## tetragonal lithium oxide (Li₂O) (space group P4₂/mnm), (001) plane strained biaxially by +2%
HSE06 results
theoretical E_g^dir: 4.877 eV

## α-rhombohedral B, (0001) plane strained biaxially by -2.4%
HSE06 results
theoretical E_g^dir: 1.987 eV
experiment: B (amorphous): smallest direct gap 1.38 eV (film, from spectral dependence of imaginary permittivity, optical constants)

## orthorhombic SiGe₇ (space group Pmm2)
r²SCAN results
theoretical E_g^dir: 0.762 eV

## monoclinic hafnium oxide (HfO₂) (space group C2/m)
OFR2 results
theoretical E_g^dir: 5.007 eV
experiment: HfO2 (monoclinic, P21/c): smallest direct gap 5.61 eV (powder, 300 K, diffuse reflectance)